Calculated properties

[DFT-LDA] ScVAs3I3 in Pm, biaxially strained by +2.4% in the (001) plane: net magnetic moment μ = 0.3 μB per atom
[DFT (PBEsol)] Co3ZnF8 in P2/m, under uniaxial strain of +3% in the [010] direction: net magnetic moment μ = 0.8 μB per atom
[DFT (PBEsol)] CeGa3B3 in R3m: net magnetic moment μ = 0.2 μB per atom
[r2SCAN meta-GGA] LaCrGe3 in P6_3/mmc, spin-polarized, FM: net magnetic moment μ = 0.4 μB per atom [lab value: LaCrGe3 (hexagonal, P63/mmc): saturation moment per atom = 0.25 μB]